{"compound": "bismuth disulfide", "space_group": "C2/m", "system": "uniaxial [100] strain of -1.6%", "method": "DFT (PBE)", "theoretical band gap [eV]": 0.88, "experiment": "BiS2 (monoclinic high-pressure phase, C2/m): band gap = 1.1 eV (powder, UV-Vis-NIR spectroscopy)"}
{"compound": "BiBr3", "space_group": "P6322", "system": "-4.5% biaxial strain in the (0001) plane", "method": "DFT-LDA", "volume [Å³/atom]": 30.6, "experiment": "unstrained BiBr3 (C2/m): volume = 36.37 Å³/atom (diffraction)"}
{"compound": "Sr2ZrTiO6", "space_group": "Pmna", "method": "DFT (PBE)", "remark": "doubtful", "hole mass (harmonic mean over directions) [m_e]": 8.101}
{"compound": "Ni3MgO4", "space_group": "Pm-3n", "method": "DFT (PBE)", "energy of formation [eV/atom]": -1.24}
{"compound": "Mo2Cr2CN3", "space_group": "P-6m2", "system": "P-6m2-ordered, unlike-pair fraction 20%", "method": "r2SCAN meta-GGA", "remark": "doubtful: it includes the strain energy of another functional's geometry", "energy of formation [eV/atom]": -0.41}
{"compound": "Tm2FeSi2", "space_group": "C2/m", "method": "DFT (PBE)", "lattice constant a [Å]": 10.32, "lattice constant b [Å]": 4.108, "lattice constant c [Å]": 9.832, "β of the conventional cell [°]": 119.1}
{"compound": "MgZnO2", "space_group": "P3m1", "method": "MACE-MPA-0+D3(BJ) (machine-learned potential)", "shear modulus (Hill average) [GPa]": 42.51, "Young's modulus (Hill average) [GPa]": 115.4, "energy relative to the Pmn21 structure [meV/atom]": 0.37}
{"compound": "CaSe2", "space_group": "I4/mmm", "system": "uniaxial [001] strain of +3%", "method": "rVV10", "energy relative to the unstrained cell [meV/atom]": 2.517, "uniaxial stress, positive in tension [GPa]": 0.938}